First-principles data

## orthorhombic intermetallic Rh$_{5}$Mg [Cmmm, #65]
HSE06 results
calculated band-gap energy: 0.00 eV

## argutite (GeO$_{2}$)
TASK results
calculated band-gap energy: 3.13 eV
experiment: band gap 4.6 eV (rutile)

## orthorhombic Al$_{2}$NP [Pmn2$_{1}$, #31]
r2SCANh results
calculated band-gap energy: 1.21 eV

## NiAgIn [Imma]
HSE06 results
calculated band-gap energy: 0.00 eV

## Ba [Im-3m], -1.5% biaxial strain in the (001) plane
r2SCAN results
calculated band-gap energy: 0.00 eV
experiment: unstrained Ba (Im-3m): band gap 0 eV (a metal, no gap)

## monoclinic Ba$_{2}$LaTaO$_{6}$ (barium lanthanum tantalum oxide) [C2/m, #12], pressurized to 10 GPa
r2SCAN+D3(BJ)+SOC results
calculated band-gap energy: 4.19 eV

## ReVS3Te [P3m1]
optB88-vdW results
calculated band-gap energy: 0.00 eV

## trigonal Pb$_{3}$Zr$_{2}$TiO$_{9}$ (lead zirconium titanium oxide) [P3m1, #156]
HSE06 results
calculated band-gap energy: 4.03 eV

## trigonal Cs$_{2}$CoS$_{2}$F [P$\bar{3}$m1, #164], +2.25% uniaxial deformation along [0001]
ωB97X results
calculated band-gap energy: 6.68 eV

## trigonal AgAlS$_{2}$ (silver aluminum sulfide) [P3m1, #156], biaxial ε$_{∥}$ = -3%, (0001) plane
HSE06 results
calculated band-gap energy: 2.59 eV
experiment: unstrained AgAlS2 (chalcopyrite, I-42d): band gap 3.13 eV

## rhombohedral SnSiGe$_{2}$ [R3m, #160]
HSE06 results
remark: doubtful
calculated band-gap energy: 0.24 eV

## orthorhombic PtAsS [Pmn2$_{1}$, #31]
PBEsol results
calculated band-gap energy: 0.00 eV

## orthorhombic Bi$_{2}$SiO$_{5}$ [Cmc2$_{1}$, #36], biaxial ε$_{∥}$ = -1%, (100) plane
r2SCAN results
calculated band-gap energy: 3.43 eV

## tetragonal K$_{2}$HgSnSe$_{4}$ (potassium mercury tin selenide) [I$\bar{4}$2m, #121], under biaxial strain of +3% in the (001) plane, other dimensions fixed
PBEsol results
calculated band-gap energy: 1.50 eV
experiment: unstrained K2HgSnSe4 (tetragonal): band gap 2.01 eV

## tetragonal intermetallic VRu$_{2}$Zn [P4/mmm, #123], -1% uniaxial deformation along [110]
vdW-DF-cx results
calculated band-gap energy: 0.00 eV

## monoclinic intermetallic ZrSc$_{2}$Fe$_{3}$Pt$_{6}$ [C2/m, #12]
HISS results
calculated band-gap energy: 0.00 eV

## rhombohedral InGa$_{3}$Al$_{3}$N$_{7}$ (indium gallium aluminum nitride) [R3m, #160]
HSE06 results
calculated band-gap energy: 2.08 eV

## orthorhombic intermetallic PdNi$_{2}$AgSn$_{2}$ [Cmmm, #65], under biaxial strain of +2.4% in the (100) plane, other dimensions fixed
r2SCAN+SOC results
calculated band-gap energy: 0.00 eV

## MgSiO3 post-perovskite [Cmcm], +2% uniaxial strain along [010], other dimensions held
PBEsol+D3(BJ) results
calculated band-gap energy: 4.79 eV
experiment: unstrained MgSiO3 (enstatite, Pbca): band gap 8.8 eV (300 K, normal-incidence specular reflectance)

## monoclinic Li$_{2}$LaInTe$_{4}$ (lithium lanthanum indium telluride) [P2/m, #10]
HSE06 results
calculated band-gap energy: 0.54 eV

## tetragonal MgHgSe$_{2}$ (magnesium mercury selenide) [P$\bar{4}$m2, #115], biaxial ε$_{∥}$ = +3.6%, (001) plane
RS-DDH results
calculated band-gap energy: 1.32 eV

## orthorhombic Sr$_{2}$OI$_{2}$ [Ibam, #72], biaxial ε$_{∥}$ = +2%, (100) plane
vdW-DF-cx results
calculated band-gap energy: 3.25 eV

## w-BN [P63mc]
LMBJ results
calculated band-gap energy: 6.76 eV
experiment: BN (hexagonal, P63/mmc): band gap 5.8 eV (298 K)

## rhombohedral MnSiO$_{3}$ [R$\bar{3}$, #148]
DD-RSH-CAM results
calculated band-gap energy: 6.99 eV

## LaRu2SiAs [I4mm], at 2 GPa
HISS+SOC results
calculated band-gap energy: 0.00 eV

## Ga4Sn [C2/m]
BLYP results
calculated band-gap energy: 0.00 eV

## rhombohedral PdSnS$_{2}$ (palladium tin sulfide) [R$\bar{3}$m, #166], constrained to the PdSnSe$_{2}$ lattice
BLYP results
calculated band-gap energy: 0.00 eV

## monoclinic HfMo$_{2}$O$_{8}$ [C2/c, #15], under biaxial strain of +2% in the (001) plane, other dimensions fixed
HSE06 results
calculated band-gap energy: 4.27 eV

## trigonal Zn$_{6}$S$_{2}$Se$_{3}$Te [P3m1, #156]
HSE06 results
calculated band-gap energy: 1.32 eV

## TiNbAl [P63/mmc], +3.6% shear strain between [11-20] and [1-100]
rev-vdW-DF2 results
calculated band-gap energy: 0.00 eV

## Rh2ZnGe [P4/mmm]
MS-PBEl results
calculated band-gap energy: 0.00 eV

## Mg6Hf2ZrIn3 [C2/m], at 2 GPa
HSE06 results
calculated band-gap energy: 0.00 eV